First-principles data

| crystal | space group | case | observed | theory | result |
|---|---|---|---|---|---|
| HgTh2P2 | P4/nmm, No. 129 | - | - | r2SCAN | net moment 0.00 μB per atom |
| tetraphosphorus octoxide | C2/c, No. 15 | scheme: MBD, parts: molecules | - | HSE06+TS (on r2SCAN+D4's structures) | lattice energy in HSE06+TS 110.7 kJ/mol |
| PrGa2 | P6/mmm | - | volume = 22.66 Å³/atom (diffraction) | PBE | volume 23.2 Å³ per atom |
| FeRe2B2 | Immm, No. 71 | - | - | r2SCAN | shear modulus 164 GPa; Young's modulus 424 GPa |